Calculated properties

AlPO4 (space group C2, monoclinic) / DFT (r2SCAN) / formation energy -2.84 eV/atom; vs experiment: AlPO4 (berlinite, P3121): formation enthalpy = -1692 kJ/mol (298 K)
gadolinium cobalt nickel boride (GdCo3NiB4) (space group Pmn2_1, orthorhombic) / DFT (r2SCAN) / formation energy -0.40 eV/atom
Mn-Fe-Au compound MnFeAu2 (space group Fm-3m, cubic) / r2SCAN+rVV10 / formation energy -0.07 eV/atom
silver bismuth telluride (AgBiTe2) (space group P2_1/m, monoclinic) / r2SCAN+rVV10 / formation energy -0.17 eV/atom
cadmium telluride (CdTe) (space group I4/mmm, tetragonal) / DFT (PBE) / formation energy -0.33 eV/atom; vs experiment: CdTe (F-43m): formation enthalpy = -92.5 kJ/mol (single crystal, 298 K)
β-C2H2O4 / r2SCAN+D4 / formation energy -1.07 eV/atom; vs experiment: formation enthalpy = -827.5 kJ/mol (powder, 298.15 K, solution calorimetry)
magnesium indium telluride (Mg3In2Te6) (space group C2, monoclinic) / DFT (PBE) / formation energy -0.62 eV/atom
V2CsNSe2 (space group P4/mmm, tetragonal) / r2SCAN+rVV10 / formation energy -1.25 eV/atom